crystal; space group; method; result; experimental value
KCeSiS4; P21; r2SCAN+rVV10; calculated Eg (direct) 0.95 eV; band gap 2.68 eV (powder, diffuse reflectance)
C₁₀H₂₄N₂O₄; C2/m; DFT-HSE06; "calculated Eg (direct) 5.44 eV; calculated Eg (with SOC) 5.36 eV"; -